compound  symmetry  system  measured  functional  volume per atom [Å³ per atom]
beta-cristobalite silica  I-42d  -  SiO2 (P3221): volume 12.56 Å³/atom (diffraction)  PBEsol  15
W$_2$Se$_3$S  Cm  -  -  LDA  19
Sn$_2$Fe$_3$Mn$_3$N$_2$  P-4m2  -  -  PET-OMat-S (machine-learned potential)  12
Pb$_8$SSe$_7$  Pmmm  -  -  LDA  28
zirconium tetrachloride (ZrCl$_4$)  P2/c  at 6 GPa  ZrCl4 (P2/c) at ambient pressure: volume 27.82 Å³/atom (diffraction)  MACE-MPA-0+D3(BJ) (machine-learned potential)  23
yttria (Y$_2$O$_3$)  P6/mmm  -  Y2O3 (Ia-3): volume 14.87 Å³/atom (diffraction)  MACE-MPA-0 (machine-learned potential)  19
HfZrO4  P-4m2  +2% uniaxial strain along [001]  -  PBE  12
aluminum niobate (AlNbO$_4$)  P-4m2  -  -  SevenNet-0 (machine-learned potential)  10
Mn$_3$Cs$_2$SiF$_{12}$  R-3m  -  -  PBE+U  17
Ni$_5$Co$_3$Si$_8$  Pm  -  -  PBE  12
BiRbO$_3$  Pm-3m  -  -  PBEsol  16
tin dioxide (SnO$_2$)  Fd-3m  -  SnO2 (P42/mnm): volume 11.91 Å³/atom (diffraction)  rigid-ion Morse (force field)  29
NiPdCo  P3m1  (11-20)-plane biaxial strain: +3%  -  PBEsol  12
In$_3$SrNaP$_4$  P-43m  (001)-plane biaxial strain: +1%  -  PBE  29
hexagonal WO3  P6/mmm  at 5 GPa  WO3 (P6/mmm) at ambient pressure: volume 14.99 Å³/atom (diffraction)  PBEsol  15
AlTi$_6$BSb  P-6  -  -  PBEsol  16